Within rev-vdW-DF2, Ge<sub>2</sub>SeTe (space group P2<sub>1</sub>/m, no. 11) is found to have an average layer-to-layer distance of 11.75 Å.

Within PBEsol, Sc3RuCoGa4 (space group P-6) is found to have a mean density of states in a window of roughly ±0.4 eV centred on E<sub>F</sub> of 0.565 states/eV per atom.

Within r2SCAN, the (10-10) surface of La<sub>3</sub>CrAl<sub>3</sub>Ge<sub>2</sub> (space group P-62m, no. 189) (18.6 Å film) is found to have a magnetic moment of 0.38 Bohr magnetons per atom.

A thin (001)-oriented layer of CaIrO<sub>3</sub> (about 10 Å thick, with Se for the outermost O) was studied in PBEsol, where its mean density of states in a window of roughly ±0.2 eV centred on E<sub>F</sub> equals 0.560 states/eV per atom, its spin polarization near the Fermi level equals -3.79 % and its largest on-site spin moment equals 0.121 μ_B.

InGa3Al2N4P2 (space group C2) was studied in HSE06 (remark: doubtful: it includes the strain energy of another functional's geometry), where its formation energy from the elements equals -0.44 eV/atom.

Ca<sub>2</sub>Au<sub>3</sub>Sn<sub>2</sub> (space group C2/m, no. 12) was studied in HSE12s, where its mean density of states in a window of roughly ±0.4 eV centred on E<sub>F</sub> equals 0.269 states/eV per atom.

Si<sub>P</sub> (site 4 of 4) in In<sub>7</sub>P<sub>4</sub>As<sub>3</sub> (space group P1, no. 1) (1 in 8) was studied in HSE06, where its calculated width of the largest electronic gap close to E<sub>F</sub> equals 0.734 eV and its calculated energy of the lowest unoccupied state relative to the highest occupied state equals 0.000 eV.

Within r2SCAN, the (100) surface of Y<sub>3</sub>Rh (space group Pnma, no. 62) (10.6 Å film) is found to have a calculated bandgap of 0.00 eV. Experiment gives bulk Y3Rh (Pnma) a band gap of 0 eV (a metal, no gap).

Bi<sub>Ti</sub> in Ti<sub>2</sub>SnS<sub>6</sub> (space group P-31m, no. 162) (1 in 6) was studied in LDA (remark: doubtful: it includes the strain energy of another functional's geometry), where its substitutional energy equals 4.28 eV.

Within Stillinger-Weber (force field), Hg<sub>2</sub>ZnTe<sub>3</sub> (space group I-4m2, no. 119) is found to have a mean atomic volume of 31.8 Å³ per atom.

HfNb2C3 (space group P-3m1) was studied in MACE-MPA-0 (machine-learned potential), where its polycrystalline shear modulus in the Voigt-Reuss-Hill approximation equals 184.2 GPa, its VRH Young's modulus equals 461.4 GPa, its second-order elastic constant C<sub>11</sub> equals 539.4 GPa, its second-order elastic constant C<sub>12</sub> equals 174.0 GPa, its second-order elastic constant C<sub>13</sub> equals 207.2 GPa and its second-order elastic constant C<sub>33</sub> equals 538.6 GPa.

CsBiSTe (space group R3m) was studied in HSE06, where its mean atomic volume equals 35.5 Å³ per atom.

BaMg2SbBi (space group P3m1) was studied in r2SCAN, where its a equals 4.837 Å and its unit cell dimension c equals 8.247 Å.

A thin (110)-oriented layer of Ta<sub>3</sub>NbMn<sub>2</sub> (about 9 Å thick ({110} on the underlying cubic axes), with Re for the outermost Mn) was studied in PBEsol, where its mean density of states in a window of roughly ±0.2 eV centred on E<sub>F</sub> equals 0.890 states/eV per atom.

The (010) surface of V<sub>2</sub>Ti<sub>2</sub>O<sub>7</sub> (space group P-1, no. 2) (10.0 Å film) was studied in r2SCAN+rVV10 (remark: doubtful: it includes the strain energy of another functional's geometry), where its specific surface energy equals 1.16 J m⁻².

Within PBEsol, wurtzite AlSb is found to have a polycrystalline shear modulus in the Voigt-Reuss-Hill approximation of 28.17 GPa, a VRH Young's modulus of 71.96 GPa, a second-order elastic constant C<sub>11</sub> of 95.19 GPa, a second-order elastic constant C<sub>12</sub> of 37.48 GPa, a second-order elastic constant C<sub>13</sub> of 27.12 GPa and a second-order elastic constant C<sub>33</sub> of 110.7 GPa. Experimentally, AlSb (F-43m) has a shear modulus of 31.9 GPa. Experimentally, AlSb (zincblende, F-43m) has a Young's modulus of 79.4 GPa (isotropic polycrystal average).